DFT results

## MoS2 (P-6m2), +1.5% biaxial strain in the (0001) plane
HSE06+D3 results
volume: 18.6 Å³/atom
lab value: unstrained MoS2 (R3m): volume = 17.68 Å³/atom (diffraction)

## AlInSe3 (R3m)
HSE06+D3 results
remark: doubtful: two programs disagree under rev-vdW-DF2
calculated band gap: 2.14 eV

## L10 FePt (P4/mmm)
PBEsol+DMFT results
largest lasting moment of a d shell in the paramagnet: 2.542 μB
largest instantaneous moment of a d shell: 2.789 μB

## Ag3 Pt4 Sn1 (I4/mmm), +2.4% (110) biaxial strain
r2SCAN+rVV10 results
remark: doubtful: the k-mesh, or the interpolation on it, may be too coarse
density of states within about 0.2 eV of the Fermi level: 0.351 states/eV per atom

## Cs1 Na2 O1 Se3 Ta1 (Cm), under an applied pressure of 3 GPa
HSE06 results
lattice constant a: 8.872 Å
lattice constant b: 10.03 Å
lattice constant c: 5.697 Å
density: 4.913 g/cm³
mean distance to the nearest neighbour: 2.331 Å
shortest distance from O to its first shell of neighbours: 1.780 Å

## SnWO5 (C2), +2% uniaxial strain along [010]
PBEsol results
hole mass (harmonic mean over directions): 2.996 m_e
energy relative to the unstrained cell: 1.787 meV/atom
uniaxial stress, positive in tension: 2.660 GPa

## AlB3N3As (Pm)
r2SCAN+rVV10 results
lattice constant a: 5.015 Å
lattice constant b: 2.690 Å
lattice constant c: 6.075 Å
density: 3.670 g/cm³
mean distance to the nearest neighbour: 1.612 Å
β of the conventional cell: 103.2 °

## Ge1 Hg1 Li2 S2 Se2 (Fmm2), -1% (001) biaxial strain
GW (G0W0 from HSE06) results
calculated smallest direct gap: 2.873 eV

## Ag1 As1 I6 Li2 (R-3), under an applied pressure of 2 GPa
HSE06 results
lattice constant a: 7.112 Å
lattice constant c: 20.21 Å
density: 5.391 g/cm³
mean distance to the nearest neighbour: 2.857 Å
shortest distance from I to its first shell of neighbours: 2.832 Å
longest distance from I to its first shell of neighbours: 2.985 Å

## Ag2 Al1 In1 S2 Te2 (C2)
GW (G0W0 from HSE06) results
calculated band gap: 1.86 eV

## Hg4 Mg1 S2 Se3 (R3m)
PET-OMat-S (machine-learned potential) results
volume: 28.4 Å³/atom

## CuAgHgSnTe4 (I-4), +0.75% biaxial strain in the (001) plane
BEEF-vdW results
energy relative to the unstrained cell: 0.651 meV/atom
mean in-plane stress, positive in tension: 0.429 GPa

## Mo1 Ru1 Si1 (P-6m2)
r2SCAN+rVV10 results
volume: 13.9 Å³/atom

## Cd4SSe2Te (I-42m)
PBEsol results
lowest optical phonon at the zone centre (negative if imaginary): 40.72 cm⁻¹

## Cl1 Fe1 Mo1 S4 (P4/nmm)
sX-LDA results
largest spin moment on one atom: 4.322 μB

## spinel CuCr2Se4, -0.75% strain applied along the [111] axis
PET-OMat-S (machine-learned potential) results
volume: 20.0 Å³/atom
lab value: unstrained CuCr2Se4 (Fd-3m): volume = 19.72 Å³/atom (293 K, diffraction)

## In1 N8 Sc1 Y6 (C2/m), -1% (001) biaxial strain
PBEsol results
energy relative to the unstrained cell: 3.424 meV/atom
mean in-plane stress, positive in tension: -3.923 GPa

## Cd2 Hg2 S1 Se3 (P3m1)
PBEsol results
elastic constant C44: 12.23 GPa
Poisson's ratio (Hill average): 0.376
longitudinal speed of sound in a polycrystal: 3.291 km/s
transverse speed of sound in a polycrystal: 1.468 km/s
elastic Debye temperature: 162.9 K

## Mn4N (Pm-3m), -1.5% biaxial strain in the (110) plane
HSE06 results
calculated band gap: 0.00 eV

## Ag2 Cu1 Fr1 Te2 (C2/m), in the FrAg2CuSe2 lattice
GAM results
shear modulus (Hill average): 8.42 GPa
Young's modulus (Hill average): 22.34 GPa
Poisson's ratio (Hill average): 0.327
longitudinal speed of sound in a polycrystal: 2.395 km/s
transverse speed of sound in a polycrystal: 1.215 km/s

## palmierite-type Ba3Nb2O8 (R-3m)
HSE06 results
mean electron mass: 0.43 m_e

## ReCl6 (rhenium hexachloride) (P-31m), +1% (0001) biaxial strain
PBEsol+SOC results
net moment: 0.10 μB/atom

## Mo3 Nb2 Ti4 (P-3m1)
PBEsol results
volume: 16.0 Å³/atom

## X2-Sc2SiO5 (C2/c)
TASK results
calculated smallest direct gap: 5.792 eV

## Cs1 Cu1 Se3 U1 (Cmcm)
PBEsol results
volume: 27.9 Å³/atom
lab value: volume = 29.22 Å³/atom (153 K, diffraction)

## S (sulphur) (P4_2/mnm)
rev-vdW-DF2 results
calculated band gap: 0.00 eV
lab value: S (Fddd): band gap = 2.65 eV (direct)

## Bi1 Ni2 O8 Sb1 (Imm2)
PBEsol results
energy of formation: -0.95 eV/atom

## Ag8 Al3 Ga3 (Pm), Pm ordering, 67% unlike pairs
rMS-RPBEl results
density of states within about 0.4 eV of the Fermi level: 0.281 states/eV per atom

## Fe7Ni (Pmmm)
EAM (force field) results
volume: 11.5 Å³/atom

## Nb1 S2 Se2 Sn1 (P-3m1), +1% (0001) biaxial strain
r²SCAN results
density of states within about 0.2 eV of the Fermi level: 0.371 states/eV per atom

## Ga2 Se1 Si1 (I-42d)
HLE16 results
mean electron mass: 0.11 m_e

## Ag4 Au3 Sr2 (Fmmm)
r²SCAN results
density of states within about 0.2 eV of the Fermi level: 0.332 states/eV per atom